DFT results

Compound  Space group  System  Theory  Remark  Result  experiment
zirconium molybdenum tin selenide ZrMoSnSe6  P3m1  -  LDA  -  DOS near E_F (about ±0.2 eV) 0.284 states/eV per atom  -
CdCrRh2 intermetallic  P4/mmm  -  WC  -  DOS near E_F (about ±0.2 eV) 0.862 states/eV per atom; Fermi-surface average of v_F 3.974 10⁵ m/s  -
alpha-Co  P63/mmc  -  TM  -  DOS near E_F (about ±0.2 eV) 0.838 states/eV per atom; spin polarization P close to the Fermi level -65.84 %; maximum spin magnetic moment on a single atom 1.629 μB  ordered moment = 1.72 μB (for Co, 0 K, neutron diffraction)
CoZn intermetallic  Pmmn  -  SCAN+rVV10  doubtful: it relaxed to a cell whose proportions differ from the given one's by over 8%  DOS near E_F (about ±0.2 eV) 0.480 states/eV per atom; Fermi-surface average of v_F 4.561 10⁵ m/s; spin polarization P close to the Fermi level -22.58 %; maximum spin magnetic moment on a single atom 1.482 μB  -
L12 PdCu3  -  -  LDA  doubtful: the k-mesh, or the interpolation on it, may be too coarse  DOS near E_F (about ±0.2 eV) 0.394 states/eV per atom; Fermi-surface average of v_F 6.786 10⁵ m/s  -
Pt4Au3Sn  I4/mmm  on the lattice of Pt4Cu3Sn  LDA  -  DOS near E_F (about ±0.2 eV) 0.320 states/eV per atom  -
CaCoNiGe2  I-4m2  -1% biaxial strain in the (001) plane  HSEsol  -  DOS near E_F (about ±0.2 eV) 0.358 states/eV per atom; spin polarization P close to the Fermi level 12.79 %; maximum spin magnetic moment on a single atom 1.526 μB  -
SrBiSeS  R3m  -  HSE  -  DOS near E_F (about ±0.2 eV) 0.405 states/eV per atom; Fermi-surface average of v_F 4.947 10⁵ m/s  -
manganese germanide Mn2Ge  P63/mmc  -3% [0001] uniaxial strain  LDA  -  DOS near E_F (about ±0.2 eV) 1.185 states/eV per atom; spin polarization P close to the Fermi level 8.20 %; maximum spin magnetic moment on a single atom 1.661 μB  -
NbSiC2  R3m  with the lattice vectors of TiSiC2  r²SCAN  -  DOS near E_F (about ±0.2 eV) 0.401 states/eV per atom; Fermi-surface average of v_F 3.667 10⁵ m/s  -
YPt2B2C  I4/mmm  +2% [001] uniaxial strain  HISS+SOC  -  DOS near E_F (about ±0.2 eV) 0.276 states/eV per atom  -
PdCo2Pt5Ni2 intermetallic  P2/m  +1% [100] uniaxial strain  vdW-DF2  -  DOS near E_F (about ±0.2 eV) 1.218 states/eV per atom; spin polarization P close to the Fermi level -46.23 %; maximum spin magnetic moment on a single atom 1.820 μB  -
IrFeZn6  Pmm2  -  r²SCAN  not the ground state  DOS near E_F (about ±0.2 eV) 0.372 states/eV per atom; spin polarization P close to the Fermi level -32.35 %; polycrystalline shear modulus in the Voigt-Reuss-Hill approximation 54.26 GPa; polycrystalline Young's modulus (Hill) 143.3 GPa; maximum spin magnetic moment on a single atom 2.708 μB; Voigt-Reuss-Hill Poisson ratio ν_VRH 0.320  -
Sc4In3Te  Cmmm  -  v2-sregTM  -  DOS near E_F (about ±0.2 eV) 0.708 states/eV per atom  -
NiCu5 intermetallic  Cmmm  at p = 10 GPa  vdW-DF2  -  DOS near E_F (about ±0.2 eV) 0.365 states/eV per atom  -
TiVPd4  C2/m  -  r²SCAN  -  DOS near E_F (about ±0.2 eV) 0.858 states/eV per atom; polycrystalline shear modulus in the Voigt-Reuss-Hill approximation 56.30 GPa; polycrystalline Young's modulus (Hill) 153.9 GPa; Voigt-Reuss-Hill Poisson ratio ν_VRH 0.367; aggregate compressional wave velocity V_P 5.190 km s⁻¹; shear sound speed (polycrystalline) 2.379 km s⁻¹  -
BaAl2NbO6  I-42m  -  r²SCAN  -  DOS near E_F (about ±0.2 eV) 0.455 states/eV per atom  -
LiCoN  Pmn21  +3% biaxial strain in the (010) plane  GGA-PBEsol  -  DOS near E_F (about ±0.2 eV) 0.549 states/eV per atom; energy relative to the unstrained structure 10.14 meV atom⁻¹; average in-plane stress (tensile positive) 5.599 GPa  -
Y2TaCo2 intermetallic  Immm  +1.5% equibiaxial strain in (001)  SOGGA  -  DOS near E_F (about ±0.2 eV) 0.901 states/eV per atom; energy relative to the unstrained structure 5.356 meV atom⁻¹; average in-plane stress (tensile positive) 3.116 GPa  -
Ta8Sn  I4/mmm  -  r2SCAN+rVV10  -  DOS near E_F (about ±0.2 eV) 0.953 states/eV per atom  -
yttrium platinum boride YPt2B2  Fddd  -  HSE  -  DOS near E_F (about ±0.2 eV) 0.321 states/eV per atom  -
Mo3Ir2Ni intermetallic  P-6m2  -  HSE  -  DOS near E_F (about ±0.2 eV) 0.672 states/eV per atom  -
tantalum ruthenium nickel silicide TaRuNiSi3  R3m  -  LDA  -  DOS near E_F (about ±0.2 eV) 0.392 states/eV per atom  -
cubic BaFeO3  Pm-3m  +2.4% uniaxial strain along [001], other dimensions held  GGA-PBEsol  -  DOS near E_F (about ±0.2 eV) 0.225 states/eV per atom; spin polarization P close to the Fermi level -14.19 %; maximum spin magnetic moment on a single atom 2.756 μB; energy relative to the unstrained structure 5.192 meV atom⁻¹; σ (uniaxial, tension positive) 5.552 GPa  -
Fe2AlB2  Cmmm  +3.6% uniaxial strain along [100], other dimensions held  SCAN  -  DOS near E_F (about ±0.2 eV) 0.159 states/eV per atom; spin polarization P close to the Fermi level 50.69 %; maximum spin magnetic moment on a single atom 1.615 μB  unstrained Fe2AlB2 (Cmmm): ordered moment = 1.22 μB (for Fe, 5 K, SQUID saturation magnetization per Fe atom)
BaIr2BAs  I4mm  -  HSE  -  DOS near E_F (about ±0.2 eV) 0.213 states/eV per atom  -
PbCd4S5  I4/mmm  on the lattice of PbCd4Se5  EV93  -  DOS near E_F (about ±0.2 eV) 0.040 states/eV per atom  -
TiPt3Li2 intermetallic  Cmmm  with the lattice vectors of TiPt3Au2  rev-vdW-DF2  -  DOS near E_F (about ±0.2 eV) 0.466 states/eV per atom  -
GePbC  I-4m2  -  LDA  -  DOS near E_F (about ±0.2 eV) 0.544 states/eV per atom  -
HfZr2Rh3 intermetallic  Immm  biaxially strained by -1.5% in the (001) plane, cell otherwise fixed  GGA-PBEsol  -  DOS near E_F (about ±0.2 eV) 0.424 states/eV per atom; energy relative to the unstrained structure 11.39 meV atom⁻¹; average in-plane stress (tensile positive) -6.955 GPa  -
Ir3Au5 intermetallic  P4/mmm  -  r2SCAN+rVV10  -  DOS near E_F (about ±0.2 eV) 1.225 states/eV per atom  -
Ti4Al3 intermetallic  P6/mmm  +1% [11-20] uniaxial strain  HSE  -  DOS near E_F (about ±0.2 eV) 0.395 states/eV per atom; energy relative to the unstrained structure 1.294 meV atom⁻¹; σ (uniaxial, tension positive) 2.506 GPa  -